DFT results

Crystal & Space group & Theory & Remark & E$_f$ [eV per atom] & observed \\
\hline
Ru$_4$CoPtNi$_2$ & P4/mmm & DFT (r2SCAN) & doubtful & 0.1 & - \\
NbTi$_3$Si$_4$ & Pmmm & SCAN & doubtful: it includes the strain energy of another functional's geometry & -0.5 & - \\
MnTe$_2$ & Pa$\bar{3}$ & MACE-MPA-0 (machine-learned potential) & - & -0.2 & formation enthalpy = -125 kJ/mol, or -0.431 eV per atom (at 298 K, from electromotive forces at 300–450 K) \\
Lu$_2$GaAlO$_6$ & Cm & r2SCAN+rVV10 & doubtful: it includes the strain energy of another functional's geometry & -3.2 & - \\
NaLiIn$_2$Te$_2$ & P$\bar{3}$m1 & DFT-PBE & - & -0.4 & - \\
Hf2SiGe & Pmmm & WC & doubtful: it includes the strain energy of another functional's geometry & -0.5 & - \\
TaSiCSn & R3m & vdW-DF-C09 & doubtful: it includes the strain energy of another functional's geometry & 0.4 & - \\
Y$_2$InAlN$_4$ & P2/m & DFT (LDA) & - & -1.4 & - \\